Crystal  Symmetry  experiment  Method  Result
buetschliite (K2Ca(CO3)2)  -  -  vdW-DF2  formation energy -2.21 eV per atom
CdI2-type germanium diiodide  P-3m1  band gap = 2.59 eV (optical measurement)  HSE06+D3  calculated VBM–CBM gap 2.49 eV